DFT results

crystal	symmetry	functional	formation energy from the elements [eV/atom]	experimental value
In3P2SBr	Pmn21	r2SCAN+rVV10	-0.54	-
YbBeSi	P63/mmc, hexagonal	BEEF-vdW	-0.40	-
BaSn2O5	Cmmm, orthorhombic	HSE	-1.93	-
CsSbSe2	P21/c	r2SCAN+rVV10	-0.82	-
LiPdTe	P4/nmm, tetragonal	r²SCAN	-0.69	-
TlHgI	P4/nmm, tetragonal	HSE	-0.39	-
K3NaNi2Se4	Pmm2, orthorhombic	r2SCAN+rVV10	-0.93	-
V2O5	P-1, triclinic	r²SCAN	-2.44	V2O5 (Pmmn): formation enthalpy = -1551 kJ/mol (powder, 298 K, standard enthalpy quoted from the CRC Handbook)
Mg2Cu	Pnma, orthorhombic	r2SCAN+rVV10	-0.01	Mg2Cu (Fddd): formation enthalpy = -0.1016 eV/atom (calorimetry)
Mn3Fe6Al3C2	P4/mmm	r²SCAN	-0.07	-
ilmenite CdSnO3	R-3	r²SCAN	-1.64	-
cubic perovskite SrTaO3	Pm-3m	GGA-PBE	-2.85	-
TlAlTe2	I-42d, tetragonal	r2SCAN+rVV10	-0.47	-
Ca2BeAs2	P-6m2, hexagonal	r2SCAN+rVV10	-0.94	-
BaMg2Ge2	I4/mmm, tetragonal	r²SCAN	-0.56	-
CsZnSb2	P21/c	r²SCAN	-0.37	-